First-principles data

Crystal, Space group, Case, Method, Remark, Theoretical energy band gap [eV], experiment
trigonal MgZnO2 (magnesium zinc oxide), #156, ε_biax = -2% in the (10-10) plane, PBE0@PBE, -, 5.03, "Mg0.5Zn0.5O (alloy): band gap = 4.5 eV (film, metastable solid solution)"
cubic Cu, #225, external pressure of 1.5 GPa, BLYP, -, 0.00, "Cu (Fm-3m) at ambient pressure: band gap = 0 eV (a metal, no gap)"
rhombohedral Sb, R-3m, -3% biaxial strain in the (10-10) plane, LDA, -, 0.00, unstrained Sb (amorphous): band gap = 0.1 eV
AgSrAs, P42/mmc, -, r2SCAN, -, 0.69, -
2H-AsIn, -, external pressure of 2 GPa, HSE06, -, 0.40, "AsIn (wurtzite, P63mc): band gap = 0.44 eV (nanostructure, 300 K, polarized photocurrent spectroscopy)"
Al2PAs, P3m1, +2% biaxial strain in the (0001) plane, LDA, -, 1.23, -
rhombohedral LiBiO2 (lithium bismuth oxide), #166, -, HSE06@PBE, -, 2.13, -
monoclinic MoS5Se3W3, #8, -, GFN1-xTB (tight binding), -, 1.31, -
cubic intermetallic MoCo2, #227, "+1.5% strain along the [001] axis, no transverse cell relaxation", LDA, -, 0.00, -
β-CSi, -, -1.2% strain applied along the [001] axis, HSE06@PBE, -, 2.08, "unstrained CSi (β (cubic, 3C), F-43m): band gap = 2.3 eV"
GeI2, -, two-dimensional crystal, HSE06, -, 2.81, -
tetragonal HfLaNaO6Sn, #82, -, PBE0@PBE, -, 6.97, -
rhombohedral GaSbSe2Te, #160, -, r2SCAN, doubtful: so small a gap may close between the k-points, 0.02, -
orthorhombic SrCaZr2O6 (strontium calcium zirconium oxide), #25, -, HSE06@PBE, -, 5.27, -
rhombohedral intermetallic NaZn4Bi2, #166, -, PBEsol, -, 0.00, -
KAsF6, R-3, -, HSE06, -, 7.61, -